Q: What does r2SCAN meta-GGA give for Ba₂Al₂O₅ (C2/m)?
A: The lowest zone-centre optic mode frequency (negative when imaginary) is 71.08 1/cm, the relative permittivity εr (electronic contribution, averaged over directions) is 3.551 and the long-wavelength refractive index n∞ averaged over polarisation directions is 1.884.

Q: What does r2SCAN meta-GGA give for Li₂InGaSe₄ (I-4) (at 4.5 GPa)?
A: The lowest zone-centre optic mode frequency (negative when imaginary) is 61.21 1/cm, the relative permittivity εr (electronic contribution, averaged over directions) is 5.495, the long-wavelength refractive index n∞ averaged over polarisation directions is 2.344 and the Δn (ne − no) is 0.058.

Task: estimate the PET-MAD-S 1.6 (machine-learned potential) result for Si₃Ge₂Sn (I-4m2) (-3.6% uniaxial strain along [001], other dimensions held).
Answer: lowest zone-centre optic mode frequency (negative when imaginary) 65.67 1/cm

Task: estimate the DFT (PBEsol) result for PdRh₂Pt (I-4m2).
Answer: lowest zone-centre optic mode frequency (negative when imaginary) 143.2 1/cm, ρab (phonon-limited, 300 K) 7.787 uOhm cm, phonon-limited electrical resistivity ρc at room temperature 13.90 uOhm cm, λe-ph 0.348 and electron mean free path at room temperature 6.058 nm

Task: estimate the r2SCAN meta-GGA result for Cu₂InGaTe₄ (I-4) (+0.75% biaxial strain in the (110) plane).
Answer: lowest zone-centre optic mode frequency (negative when imaginary) 55.41 1/cm

Task: estimate the DFT (PBEsol) result for Mn₆SSe₂Te₃ (Pm) (on the lattice of Mg6SSe2Te3).
Answer: lowest zone-centre optic mode frequency (negative when imaginary) 37.22 1/cm

Q: What does DFT (PBEsol) give for RbMgZnBO₃Br₂ (R3) (on the lattice of KMgZnBO3Br2)?
A: The lowest zone-centre optic mode frequency (negative when imaginary) is 28.72 1/cm.

Task: estimate the HISS result for TaGa₂Al₃ (P-4m2) (on the lattice of HfGa2Al3).
Answer: lowest zone-centre optic mode frequency (negative when imaginary) 99.07 1/cm

Q: What does HSE06 hybrid DFT give for SiSn (P6₃mc) (-2% biaxial strain in the (0001) plane)?
A: The lowest zone-centre optic mode frequency (negative when imaginary) is 30.65 1/cm.

Task: estimate the vdW-DF3-opt2 result for BaSr₂ZnSi₂O₈ (P-3m1).
Answer: lowest zone-centre optic mode frequency (negative when imaginary) -48.08 1/cm

Q: What does DFT (PBEsol) give for Cu2B2S3Se (C2) (+1% biaxial strain in the (001) plane)?
A: The lowest zone-centre optic mode frequency (negative when imaginary) is 89.42 1/cm, the relative permittivity εr (electronic contribution, averaged over directions) is 9.015 and the long-wavelength refractive index n∞ averaged over polarisation directions is 3.002.

Q: What does MACE-MPA-0 (machine-learned potential) give for MgIr2Sn2 (P-3m1)?
A: The lowest zone-centre optic mode frequency (negative when imaginary) is 72.48 1/cm.

Q: What does DFT (PBEsol) give for ScZrZnCd (I4/mmm)?
A: The lowest zone-centre optic mode frequency (negative when imaginary) is 82.61 1/cm.

Q: What does DFT (PBEsol) give for GaAl₄N₅ (I-4) (at 2.5 GPa)?
A: The lowest zone-centre optic mode frequency (negative when imaginary) is 247.3 1/cm, the directionally averaged lattice thermal conductivity κL at room temperature is 100.3 W/m·K, the phonon thermal conductivity perpendicular to the c-axis at room temperature is 103.1 W/m·K, the c-axis component of the lattice thermal conductivity tensor at room temperature is 94.81 W/m·K and the average lattice thermal conductivity of the isotopically pure crystal at room temperature is 103.7 W/m·K.

Task: estimate the PET-MAD-S 1.6 (machine-learned potential) result for Sr₂PdZnN (P4/mmm).
Answer: lowest zone-centre optic mode frequency (negative when imaginary) 53.42 1/cm

Task: estimate the MACE-MPA-0 (machine-learned potential) result for TiHfTaGe₆ (P2) (at 3 GPa).
Answer: lowest zone-centre optic mode frequency (negative when imaginary) 97.16 1/cm

Q: What does r2SCAN meta-GGA give for Rh4Ni (Immm)?
A: The lowest zone-centre optic mode frequency (negative when imaginary) is 117.6 1/cm.

Q: What does HSE06 hybrid DFT give for Zr₃TaC (Pm-3m) (on the lattice of Ti3TaC)?
A: The lowest zone-centre optic mode frequency (negative when imaginary) is 185.6 1/cm.

Q: What does BEEF-vdW give for YGeNO₂ (Imma)?
A: The lowest zone-centre optic mode frequency (negative when imaginary) is -108.3 1/cm.

Task: estimate the PET-OMat-S (machine-learned potential) result for Ta₂VC₃ (P4/mmm).
Answer: lowest zone-centre optic mode frequency (negative when imaginary) 79.90 1/cm

Q: What does DFT (PBEsol) give for LiHg2AlSe4 (I-4) (+2% biaxial strain in the (110) plane)?
A: The lowest zone-centre optic mode frequency (negative when imaginary) is 28.43 1/cm.

Task: estimate the PET-OMat-S (machine-learned potential) result for Sr₂NBr (R3m).
Answer: lowest zone-centre optic mode frequency (negative when imaginary) 67.96 1/cm, directionally averaged lattice thermal conductivity κL at room temperature 2.840 W/m·K, phonon thermal conductivity perpendicular to the c-axis at room temperature 3.525 W/m·K, c-axis component of the lattice thermal conductivity tensor at room temperature 1.468 W/m·K and average lattice thermal conductivity of the isotopically pure crystal at room temperature 2.858 W/m·K

Q: What does r2SCAN meta-GGA give for w-AlN (-1.5% biaxial strain in the (11-20) plane)?
A: The lowest zone-centre optic mode frequency (negative when imaginary) is 249.3 1/cm, the directionally averaged lattice thermal conductivity κL at room temperature is 364.8 W/m·K, the phonon thermal conductivity perpendicular to the c-axis at room temperature is 375.8 W/m·K, the c-axis component of the lattice thermal conductivity tensor at room temperature is 342.9 W/m·K and the average lattice thermal conductivity of the isotopically pure crystal at room temperature is 365.3 W/m·K.
In the lab, unstrained AlN (P63mc) shows a thermal conductivity of 285 W/(m K) (295 K) and a thermal conductivity of 250 W/(m K) (ceramic). In the lab, unstrained AlN (hexagonal, P63mc) shows a thermal conductivity of 285 W/(m K).

Task: estimate the PET-OMat-S+D3(BJ) (machine-learned potential) result for Na₂AgCl₃ (Immm).
Answer: lowest zone-centre optic mode frequency (negative when imaginary) 57.17 1/cm